Computed values

MACE-MPA-0 (machine-learned potential) run on NaAuTe (P6_3/mmc), -1% uniaxial strain along [0001] (remark: without LO-TO splitting) finished: top optical phonon = 140 cm⁻¹
HSE06@PBE run on SnSO4, sheet, -0.5% biaxial strain in its plane finished: ionization potential = 8.8 eV
r2SCAN run on ordered Sc0.5In0.5N (P4/mmm) finished: energy of formation = -1.0 eV per atom
rev-vdW-DF2 run on ordered W0.5Mo0.5STe (P-6m2), +0.5% biaxial strain in the (10-10) plane finished: calculated band gap = 0.0 eV
revPBE run on ordered GeS0.25Se0.25Te0.5 (Pm), at 4.5 GPa finished: calculated band gap = 0.0 eV
PBEsol0 run on stannite Cu2CdGeSe4 finished: calculated smallest direct gap = 1.123 eV [experiment: band gap 1.14 eV (powder, external quantum efficiency edge)]
LDA run on CuGaCl4 (C2/m) (remark: doubtful) finished: hole mass (harmonic mean over directions) = 5.138 m_e
PBE run on Fe13Sn3 (Pm-3m), at 2.5 GPa finished: net moment = 1.7 μB per atom
PBEsol run on GeSe2 (Pa-3) finished: calculated band gap = 0.0 eV [experiment: GeSe2 (amorphous, glass): optical gap 2.24 eV (approximate)]
PBEsol run on TiO2 (P3_221) (remark: without LO-TO splitting) finished: top optical phonon = 975 cm⁻¹ [experiment: TiO2 (rutile, P42/mnm): highest zone-centre phonon 24.78 THz (B2g mode, Raman scattering)]
r2SCAN run on Ag3CuIn8 (C222), -4.5% biaxial strain in the (001) plane finished: volume = 20 Å³ per atom
r2SCAN run on Ti4AlC2As (P-6m2), +1% uniaxial strain along [1-100] finished: density of states within about 0.2 eV of the Fermi level = 0.524 states/eV per atom, energy relative to the unstrained cell = 0.558 meV/atom, uniaxial stress, positive in tension = 1.699 GPa
WC run on FePtNi6 (Fm-3m) finished: net moment = 0.9 μB per atom
PBEsol run on Co2Cu (I4/mcm) finished: density of states within about 0.2 eV of the Fermi level = 1.097 states/eV per atom, spin polarisation near the Fermi level = -70.15 %, largest spin moment on one atom = 1.699 μB
PBEsol run on HfTi3S8 (Cm) finished: energy of formation = -1.3 eV per atom
HSE03 run on ScGa2AlO6 (R3) finished: calculated band gap = 5.6 eV
MACE-MPA-0+D3(BJ) (machine-learned potential) run on MgCdZnO3 (Cm), +2% uniaxial strain along [001] finished: volume = 13 Å³ per atom
PET-OMAD-S (machine-learned potential) run on LiGaSe2 (R3m) finished: bulk modulus = 36 GPa
r2SCAN run on RbNi2F6 (C2/c) finished: largest spin moment on one atom = 2.100 μB
PBEsol run on MnPd (C2/m) finished: density of states within about 0.4 eV of the Fermi level = 0.738 states/eV per atom, largest spin moment on one atom = 3.538 μB [experiment: MnPd (P4/mmm): ordered moment 4.4 μB (for Mn, neutron diffraction)]
PBEsol run on YSc3Sb4 (R-3m) finished: density = 5.784 g/cm³, mean distance to the nearest neighbour = 2.926 Å, lattice constant a = 4.165 Å, lattice constant c = 40.74 Å, mean distance from the Sb site to its 6 nearest neighbours = 2.945 Å
GFN1-xTB (tight binding) run on Sn2Ge3Si3 (Cm), -0.5% uniaxial strain along [100] finished: energy relative to the unstrained cell = 0.180 meV/atom, uniaxial stress, positive in tension = -0.504 GPa
LDA run on Ba2YInSe5 (Cmc2_1) finished: calculated band gap = 1.0 eV [experiment: band gap 2.31 eV (powder, diffuse reflectance)]
LDA run on RbAgF3 (Pm-3m), started as I4/mcm finished: density = 5.391 g/cm³, mean distance to the nearest neighbour = 2.304 Å, lattice constant a = 4.256 Å, shortest distance from Ag to another atom = 2.128 Å